With MACE-MPA-0 (machine-learned potential), we obtain for Ti2Ru2C3 (C2/m) a bulk modulus B of 178 GPa. Calculations on SrCaCu2As2 (P-3m1) with TM yield a calculated bandgap energy of 0.0 eV. With PBEsol, we obtain for MgYGaO4 (Imma) (on the lattice of MgScGaO4) a calculated min. direct gap of 3.082 eV. Calculations on LuMg5Pd3Zn3 (Imm2) with HISS yield a volume per atom of 18 Å³/atom. With optB88-vdW, we obtain for HfMoSn₂S₈ (C2/m, no. 12) ((010) plane strained biaxially by -0.75%) an average DOS within approximately ±0.4 eV of the Fermi level of 0.462 states/eV per atom, a strain-induced change in total energy of 0.659 meV per atom and a half-trace of the in-plane stress tensor (compression negative) of -0.605 GPa. With PBEsol, we obtain for CaPtGa₆ (P4/mmm, no. 123) a bulk resistivity at room temperature of 19 micro-ohm cm. With HSE06+D3, we obtain for WMoSe4 (Cm) (at 6 GPa) a lowest Γ-point phonon frequency excluding acoustic modes (imaginary reported as negative) of 110.0 cm⁻¹. With PBEsol, we obtain for CaMoO4 (P4/nbm) a volume per atom of 13 Å³/atom. Experiment gives CaMoO4 (I41/a) a volume of 12.98 Å³/atom (diffraction). Calculations on YLuInF₇ (Amm2, no. 38) with PBEsol yield a hole effective mass (harmonic mean over directions) of 3.853 m0. Calculations on AuZnAl4 (I41/amd) (on the lattice of NiZnAl4) with HISS yield an average DOS within approximately ±0.4 eV of the Fermi level of 0.176 states/eV per atom. With PBEsol+SOC, we obtain for HfNbVN₃ (P312, no. 149) an average DOS within approximately ±0.4 eV of the Fermi level of 0.465 states/eV per atom, a max. atomic spin moment m_s of 1.040 μB and a largest orbital moment magnitude on any atom of 0.035 μB. Calculations on TlSiTe₃ (C2/m, no. 12) with rVV10 yield a lowest Γ-point phonon frequency excluding acoustic modes (imaginary reported as negative) of 15.99 cm⁻¹.